DFT results

We ran v2-sregTM on CrNbO3 (R-3c) and found that its computed electronic band gap is 0.00 eV. When LaZrAgN (#63) is calculated with OFR2, the computed electronic band gap is 0.00 eV. We ran PBEsol on SrSnO$_{3}$ (#127) and found that its computed electronic band gap is 1.66 eV. Measurements on SrSnO3 (Pnma) find a band gap of 3.9 eV (powder, 295 K, UV-Vis-NIR reflectance). We ran PBEsol on Ru$_{3}$PtAl$_{4}$ (#166) and found that its computed electronic band gap is 0.00 eV.